Crystal & Space group & Case & measured & Functional & Result \\
\hline
TiO & R-3 & - & - & r2SCAN+U & largest atomic moment 0.82 μB; magnetisation 0.00 T; lead of parallel spins over the best other order -98.1 meV per magnetic atom \\
IrMo3Te5 & P1 & - & - & r2SCAN+rVV10 & volume 27.7 Å³ per atom \\
NiGd6Ba7Te12 & R-3, no. 148 & - & - & r2SCAN & volume 38.0 Å³ per atom \\
Rh2VSc & Fm-3m, no. 225 & - & - & r2SCAN & formation energy -0.64 eV per atom \\
Ga2MgTe4 & I-4, no. 82 & - & - & r2SCANh & formation energy -0.64 eV per atom \\
Ni3CuNaO8 & P2_1/m, no. 11 & - & - & r2SCAN+U & density 3.98 g/cm³; energy above competing phases 79 meV/atom \\
NbMnN & P4/nmm, no. 129 & (0 0 1) facet & - & PBEsol & work function 3.21 eV \\
Mg3SnP2Se2 & P4/mmm & - & - & r2SCAN+rVV10 & volume 20.3 Å³ per atom \\
manganese silicide & P2_1/c, no. 14 & double counting: fixed, bands: pbesol, kelvin: 600 & - & PBEsol+DMFT at 600 K with a fixed double counting & magnetic ions' share of the states at the poorer edge of the gap by DMFT, taken as 0 if there is no gap or a wide band sets it 0.00 % \\
Sr2GeO3 & P63cm & - & - & r2SCAN & density 5.06 g/cm³; energy above competing phases 317 meV/atom; cohesive energy 4.94 eV/atom \\
Ni3CoScAs4 & P2_1/m, no. 11 & - & - & r2SCAN+rVV10 & density 7.35 g/cm³; energy above competing phases 117 meV/atom; cohesive energy 4.49 eV/atom; states at Fermi level 0.46 per eV per atom \\
W2LaN3 & I-4m2, no. 119 & - & - & r2SCAN & theoretical band gap 0.00 eV \\
GaVO3 & R3c & - & - & r2SCAN+U & net magnetic moment 0.40 μB per atom \\
rutile GeO2 & P42/mnm & no spin & GeO2 (P42/mnm): volume 9.26 Å³/atom (diffraction) & r2SCAN & volume 9.3 Å³ per atom \\
Na3K2B3 & Pmmm, no. 47 & - & - & r2SCAN & formation energy 0.01 eV per atom \\
CoZnAg2S3 & Pm, no. 6 & - & - & r2SCAN+rVV10 & formation energy -0.44 eV per atom \\
Sn4C & Pmma, no. 51 & - & - & r2SCAN & volume 25.6 Å³ per atom \\
MnCu5Se5 & I-4m2, no. 119 & - & - & r2SCAN+rVV10 & density 6.27 g/cm³; cohesive energy 3.69 eV/atom; states at Fermi level 0.536 per eV per atom \\
Ta3BC2 & Pmmn & - & - & r2SCAN & theoretical band gap 0.00 eV \\
Sc4Nb2C3O3 & P-3m1 & - & - & the RPA on the bulk modulus (on r2SCAN's orbitals) & bulk modulus by the RPA 218 GPa \\
Ru3O8 & P2_1/c, no. 14 & - & - & r2SCAN & bulk modulus 121 GPa \\
Hg3MgO4 & Pmc2_1, no. 26 & - & - & r2SCAN+rVV10 & volume 14.7 Å³ per atom \\
BaAl2O7B2 & R32, no. 155 & - & - & r2SCAN+rVV10 & net magnetic moment 0.00 μB per atom \\
MoCu3O6 & P-1, no. 2 & - & - & r2SCAN & largest atomic moment 0.67 μB; magnetisation 0.00 T; lead of parallel spins over the best other order -38 meV per magnetic atom \\
Cu2Y2O5 & Pna2_1, no. 33 & - & volume 13.14 Å³/atom (diffraction) & r2SCAN+U & volume 13.1 Å³ per atom \\
MnTi2Sc & C2/m, no. 12 & - & - & r2SCAN & theoretical band gap 0.00 eV \\
ZnLaO2 & P4mm, no. 99 & - & - & r2SCAN & volume 14.8 Å³ per atom \\
CoCuBi2O6 & Cm, no. 8 & - & - & r2SCAN+U+rVV10 & density 7.76 g/cm³ \\
CdHgCs4AsP & R3m, no. 160 & - & - & r2SCAN & density 4.71 g/cm³; energy above competing phases 40 meV/atom; cohesive energy 1.76 eV/atom \\
InCuBaF7 & C2/c, no. 15 & - & - & r2SCAN+U & shear modulus 27 GPa; Young's modulus 69 GPa \\
GaZn2AgS4 & Pmn2_1, no. 31 & - & - & r2SCAN+rVV10 & volume 20.3 Å³ per atom \\
GaGePo & R-3m, no. 166 & - & - & r2SCAN+rVV10 & formation energy -0.15 eV per atom \\